DFT results

| crystal | symmetry | system | expt. | theory | remark | result |
|---|---|---|---|---|---|---|
| cubic Cd1 Co1 Cr4 O8 | F-43m | - | - | PBE+U | - | volume 11.5 Å³/atom |
| cubic zinc(II) oxide | F-43m | (111) plane strained biaxially by -1.5% | unstrained ZnO (P63mc): hole mass = 0.59 m_e (overall value) | DFT (PBEsol) | - | hole mass (harmonic mean over directions) 0.352 m_e; energy relative to the unstrained cell 4.212 meV/atom; mean in-plane stress, positive in tension -3.634 GPa |
| hexagonal Au1 Cu3 | P-6m2 | - | - | AM05 | - | density of states within about 0.2 eV of the Fermi level 0.316 states/eV per atom; mean Fermi velocity 10.29 10⁵ m/s |
| trigonal zirconium(IV) sulfide | P-3m1 | (0001) plane strained biaxially by -1.5% | - | TASK | - | mean electron effective mass 0.56 m_e |
| cubic lithia | Fm-3m | (110) in-plane biaxial strain of +3.6%, no out-of-plane cell relaxation | - | DFT (PBEsol) | - | mean distance to the nearest neighbour 2.009 Å; shortest distance from O to its first shell of neighbours 2.009 Å; longest distance from O to its first shell of neighbours 2.058 Å |
| rhombohedral Ni1 Pt2 Ru1 Si2 | R-3m | in the unit cell of CoPt<sub>2</sub>NiSi<sub>2</sub> | - | DFT-LDA | - | density of states within about 0.2 eV of the Fermi level 0.898 states/eV per atom |
| cubic aluminium phosphide | - | - | - | RPBE | - | shear modulus (Hill average) 47.21 GPa; Young's modulus (Hill average) 118.1 GPa; elastic constant C11 122.6 GPa; elastic constant C12 57.44 GPa; elastic constant C44 60.55 GPa |
| MnCoSe | F-43m | - | - | DFT-LDA | - | net magnetic moment 1.33 μB/atom |
| hexagonal Bi2 Co1 Hf6 | P-62m | (0001) plane strained biaxially by +1.5% | - | DFT (PBE) | - | density of states within about 0.2 eV of the Fermi level 0.649 states/eV per atom; energy relative to the unstrained cell 5.951 meV/atom; mean in-plane stress, positive in tension 3.033 GPa |
| monoclinic Mo1 Pt2 W1 | Pm | - | - | PET-MAD-S 1.6 (machine-learned potential) | - | lowest optical phonon at the zone centre (negative if imaginary) 83.13 cm⁻¹ |
| NdPdBi | F-43m | - | - | DFT (PBE) | not the ground state | volume 27.2 Å³/atom |
| TiW | Cmmm | -1.5% uniaxial strain along [010] | - | EAM (force field) | without LO-TO splitting | highest zone-center phonon frequency 285 cm-1 |
| rhombohedral chromium trichloride | R-3 | -2.25% [11-20] uniaxial strain, lateral dimensions fixed | unstrained CrCl3 (rhombohedral low-temperature phase, R-3): saturation moment per atom = 0.75 μB (in a saturating field, 2 K, magnetization) | rVV10 | - | net magnetic moment 0.75 μB/atom |
| orthorhombic Hf1 Nb2 O8 Zr1 | Pmm2 | (001) plane strained biaxially by +0.5% | - | r2SCAN meta-GGA | doubtful: the average over energy may be far from the value at the Fermi level itself, and can even change the other way | density of states within about 0.4 eV of the Fermi level 0.483 states/eV per atom |
| orthorhombic Ge4 S1 Se2 Te1 | Pmmm | - | - | DFT (PBEsol) | - | calculated band gap 0.00 eV |
| rhombohedral Al1 Ga2 Lu1 O6 | R3 | - | - | HSE06@PBE | - | calculated band gap 5.33 eV |